Simulation summary

| Compound | Symmetry | System | Method | Remark | Result | experiment |
|---|---|---|---|---|---|---|
| Sn2PbS3 | I4/mmm | at the lattice parameters of Sn2HgS3 | r2SCAN+rVV10 | - | bulk modulus K 84 GPa | - |
| KNbO3 | Amm2 | - | hybrid DFT (HSE06) | - | computed band-gap energy 3.6 eV | - |
| Mg3Y4Co2 | P2/m | +1.5% uniaxial strain along [100] | DFT-PBEsol | - | mean density of states in a window of roughly ±0.2 eV centred on EF 0.877 states/eV per atom; energy relative to the unstrained structure 0.353 meV atom⁻¹; σ_uniaxial (tensile > 0) 0.440 GPa | - |
| Fe6AlSi | P4/mmm | - | DFT (LDA) | doubtful: it includes the strain energy of another functional's geometry | formation energy per atom -0.2 eV/atom | - |
| CrCo2PdN | P4/mmm | - | PBEsol+DMFT | - | maximum PM-phase persistent d-shell moment 3.072 μ_B; instantaneous d-shell moment (maximum over sites) 3.426 μ_B | - |
| RbIn3I4 | Cmmm | - | evGW@r2SCAN | - | computed direct band gap 3.220 eV | - |
| FeCoIn | P3m1 | - | PET-OMat-S (machine-learned potential) | - | volume 14 Å^3/atom | - |
| WPbO4 | P213 | - | optB86b-vdW | - | computed band-gap energy 4.5 eV | WPbO4 (I41/a): band gap 4.7 eV (thermoluminescence and photocurrent) |
| BaRu3Ni2 | P6/mmm | - | PET-OMat-S (machine-learned potential) | without LO-TO splitting | highest Γ-point phonon frequency 224 cm^-1 | - |
| B1 aluminum nitride | - | [001] axis strained uniaxially by +1.5% | hybrid DFT (HSE06) | - | theoretical density 4.128 g/cc; average distance from each atom to its closest neighbor 2.007 angstrom; minimum first-shell distance around Al 2.007 angstrom; maximum first-shell Al–neighbour separation r_max 2.046 angstrom; mean ε_trans -0.401 % | unstrained AlN (2H, P63mc): density 3.26 g/cm³ |
| Hf3AlP | Cmcm | - | r2SCAN+SOC | - | mean density of states in a window of roughly ±0.2 eV centred on EF 0.629 states/eV per atom | - |
| Al4GeSb2Se | I-42m | - | DFT (r2SCAN) | - | Debye temperature ΘD from the average sound velocity 323.8 K | - |
| MgScZn | P4/nmm | - | DFT-PBEsol | - | C33 87.09 GPa; C44 61.36 GPa; ν (Hill average) 0.217; longitudinal wave velocity of the polycrystalline aggregate 5.402 km s⁻¹; speed of sound (shear waves, polycrystal) 3.248 km s⁻¹; Debye temperature ΘD from the average sound velocity 398.1 K | - |
| KScIn2Br6 | R3 | R3 order with 80% unlike pairs | MACE-MPA-0 (machine-learned potential) | doubtful: a label or description may not fit the structure that was computed | relative energy vs. the R3 ordering with 100% heteroatomic pairs -0.128 meV atom⁻¹ | - |
| In2Al4P3Bi3 | P3m1 | - | PET-OMAD-S (machine-learned potential) | - | bulk modulus K 53 GPa | - |
| SnZrO3 | Amm2 | - | DFT-PBEsol | - | computed band-gap energy 1.9 eV | - |